Simulation summary

When lanthanum nickel iodide (La2Ni2I) in P-6m2, #187 is calculated with r2SCAN, the average volume per atom is 26 Å³ per atom.
When beryllium carbonate in Ama2, #40 is calculated with r2SCAN+rVV10, the average volume per atom is 10 Å³ per atom.
We ran r2SCAN on magnesium ruthenium hydride (Mg2RuH6) in I4/m, #87 and found that its average volume per atom is 8 Å³ per atom.
We ran PBEsol on the Os-Cu-Au-Al compound Os2CuAu2Al3 in P4/mmm, #123 and found that its average volume per atom is 14 Å³ per atom.
When HoCoSi2 in Cmcm is calculated with r2SCAN, the average volume per atom is 16 Å³ per atom. Experiment gives it a volume of 15.36 Å³/atom (diffraction).
We ran r2SCAN on CeThN2Te in P3m1, #156 and found that its average volume per atom is 21 Å³ per atom.
When nickel hydride (Ni2H3) in P-3m1, #164 is calculated with r2SCAN, the average volume per atom is 6 Å³ per atom.
We ran r2SCAN+rVV10 on cubic double perovskite Cs2KInCl6 and found that its average volume per atom is 32 Å³ per atom.
We ran r2SCAN on Na2MgGeO4 in Pc, #7 and found that its average volume per atom is 13 Å³ per atom.
When the U-Co compound UCo in I213, #199 is calculated with r2SCAN, the average volume per atom is 15 Å³ per atom. Experiment gives it a volume of 16.05 Å³/atom (diffraction).
When platinum bismuth iodide (Pt5Bi8I3) in C2/m, #12 is calculated with r2SCAN+rVV10, the average volume per atom is 29 Å³ per atom.
When Ti2Ni2B3C2 in I4/mmm, #139 is calculated with PBE, the average volume per atom is 10 Å³ per atom.
We ran r2SCAN+rVV10 on mercury cadmium sulfide (HgCdS2) in Pmn21, #31 and found that its average volume per atom is 25 Å³ per atom.
When InNbS2 in P-6m2 is calculated with r2SCAN+rVV10, the average volume per atom is 20 Å³ per atom.
When CsIrH3 in P63/mmc is calculated with r2SCAN, the average volume per atom is 18 Å³ per atom.
When LiMg4Sb3 in R-3m is calculated with r2SCAN, the average volume per atom is 27 Å³ per atom.
When aluminum selenide in Cc, #9 is calculated with r2SCAN, the average volume per atom is 25 Å³ per atom. Experiment gives it a volume of 24.63 Å³/atom (diffraction).
When Cs3Tl(TeO3)2 in P-3 is calculated with HSE06, the average volume per atom is 26 Å³ per atom.
When calcium silver iodide (CaAgI) in P-3m1, #164 is calculated with r2SCAN+rVV10, the average volume per atom is 32 Å³ per atom.
When NiAs-type magnesium selenide is calculated with HSE06, the average volume per atom is 21 Å³ per atom.
We ran optB86b-vdW on Mg2C2AsN3 in C2 and found that its average volume per atom is 20 Å³ per atom.
When lanarkite (monobasic lead sulfate) is calculated with r2SCAN+rVV10, the average volume per atom is 15 Å³ per atom. In experiments on it, the volume is 15.39 Å³/atom (diffraction).
We ran r2SCAN+rVV10 on CsCuMgS2 in I-4m2 and found that its average volume per atom is 23 Å³ per atom.
When the Na-Mg-Pd-Cd compound Na3MgPd2Cd4 in P4/mbm, #127 is calculated with r2SCAN, the average volume per atom is 22 Å³ per atom.